DFT results

According to r²SCAN, the (110) surface of NiPt2Co (Pmmm) (6.5 Å film) has a calculated band gap of 0.00 eV.

According to PBEsol, WSiC2 (P3m1) has a lattice constant a of 3.090 Å, a lattice constant c of 5.584 Å, a density of 8.484 g/cm³, a mean distance to the nearest neighbour of 1.931 Å and a shortest distance between two atoms of 1.878 Å.

According to HSE06@PBE, the (100) surface of t-hafnium(IV) oxide (10.8 Å film) has an electron affinity of 1.55 eV. Experimentally, HfO2 (phase not stated) has an electron affinity of 2.5 eV.

At the PBEsol level, a thin (110)-oriented layer of Al2CoIr (about 8 Å thick, with Ti for the outermost Al) shows a mean distance to the nearest neighbour of 2.497 Å, a height between the outermost atoms of 6.533 Å and a distance from a replaced site to the nearest atom of the rest of the film of 2.537 Å.

At the PBE+D3(BJ) level, InGaSSe (R3m) shows a mean electron mass of 0.13 m_e.

At the PBE+D3(BJ) level, WSSe (Cm) shows a calculated band gap of 0.89 eV. Experiment gives WSSe (P3m1) an optical gap of 1.9 eV (film, 1 layer, 0 K, photoluminescence).

At the PBE0@PBE level, the (11-20) surface of AlGaIn2N4 (P3m1) (6.7 Å film) shows an ionization energy of 6.56 eV.

At the LDA level, Ag substituting for Mn in MnAl2Te4 (Fmm2) (1 in 4) (remark: doubtful: the moment doesn't fit the electron count, so bands are partly filled on this k-mesh) shows a net spin moment of the cell of 4.95 μB and a largest spin moment on one atom of 4.535 μB.

At the r²SCAN level, the (11-20) surface of Al5PAs4 (R3m) (8.0 Å film) shows an ionization energy of 5.73 eV.

At the LDA level, an isolated sheet of PbFI (under +1.5% of biaxial strain in its plane) shows an ionization energy of 6.66 eV.

According to PBE, the (11-20) surface of ZrSiC2 (P63mc) (6.6 Å film) has an ionization energy of 3.49 eV.

According to PBE, NiFe7B4 (Amm2) has an energy of formation of -0.30 eV/atom.

According to PBEsol, a thin (11-20)-oriented layer of AlInN2 (about 8 Å thick (on the ordered crystal's own axes)) has a calculated smallest direct gap of 1.020 eV.

According to MACE-MPA-0 (machine-learned potential), ZrScAg6 (P-6m2) has an energy of formation of -0.09 eV/atom.

At the PBE level, the (11-20) surface of CaCuP (P63/mmc) (4.0 Å film) shows an ionization energy of 3.84 eV.

According to MACE-MPA-0 (machine-learned potential), the (010) surface of Zn2CdMgO4 (Cm) (5.0 Å film) has a surface energy of 0.91 J/m2.

At the r²SCAN level, the (10-10) surface of Ga2AlIn3N6 (P31m) (5.1 Å film) shows a calculated smallest direct gap of 0.860 eV.

According to PET-MAD-S 1.6 (machine-learned potential), Sc2PBrCl2 (P4/mmm) has an elastic constant C44 of 24.70 GPa, a highest zone-centre vibration of the computed cell of 258.1 cm⁻¹ and an energy of mixing from Sc2PBr3 and Sc2PCl3 in the P4/mmm structure of 27.39 meV/atom.

At the PET-OMat-S (machine-learned potential) level, SiGe (Pmma) shows a volume of 21.9 Å³/atom.

According to PBE+rVV10L, ReSTe (P63mc) has a density of states within about 0.2 eV of the Fermi level of 0.814 states/eV per atom.

According to vdW-DF-C09, beta-anhydrous magnesium chloride has a bulk modulus of 27 GPa.

At the PET-OMat-S (machine-learned potential) level, CuAl (P-6m2) shows a volume of 13.5 Å³/atom. In experiments on CuAl (C2/m), the volume is 14.03 Å³/atom (diffraction).

According to r²SCAN, orthorhombic molybdenum nickel boride has a density of states within about 0.2 eV of the Fermi level of 0.339 states/eV per atom.

At the PBEsol level, the (110) surface of NiCoSi4 (I41/amd) (7.6 Å film) (remark: doubtful: it includes the strain energy of another functional's geometry) shows a surface energy of 1.81 J/m2.

According to PBEsol, the (100) surface of TiNiGe2 (Pmn21) (5.8 Å film) has a mean distance to the nearest neighbour of 2.481 Å, a distance between the film's outermost nuclei of 4.332 Å and a shortest distance between two atoms of 2.349 Å.

According to PET-OMat-S+D3(BJ) (machine-learned potential), a Sb atom occupying a Pb lattice site (Sb_Pb) in PbSiC2 (R3m) (under -1% of biaxial strain in the (0001) plane (on the ordered crystal's own axes), 1 in 7) has a substitution energy of -1.21 eV.

At the revPBE level, the (001) surface of PtS2 (Pnnm) (7.4 Å film) shows an ionization energy of 4.92 eV.

According to HSE06+D3(BJ), ZnCd3Te4 (P-43m) has a calculated widest gap near the Fermi level of 1.568 eV and a calculated gap between filled and empty levels of 1.568 eV.

At the PET-MAD-S 1.6 (machine-learned potential) level, CsKNa8Ba2 (P3m1) shows a shear modulus (Hill average) of 3.34 GPa, a Young's modulus (Hill average) of 8.62 GPa, a highest zone-centre vibration of the computed cell of 129.0 cm⁻¹, an energy of mixing from KNa4Ba and CsNa4Ba in the P-6m2 structure of 0.175 meV/atom, a Poisson's ratio (Hill average) of 0.291 and a longitudinal speed of sound in a polycrystal of 2.534 km/s.

According to PBEsol, a Li atom occupying a Na lattice site (Li_Na) (9-fold site) in Na6S5O (P3) (1 in 18) has a substitution energy of -0.17 eV.

At the r²SCAN level, the (10-10) surface of wurtzite copper monochloride (16.6 Å film) shows a calculated smallest direct gap of 1.181 eV. In the lab, bulk CuCl (F-43m) shows a band gap of 3.31 eV.

At the PBEsol level, the (10-10) surface of PbCdCa (P-62m) (13.3 Å film) shows a density of states within about 0.2 eV of the Fermi level of 0.393 states/eV per atom.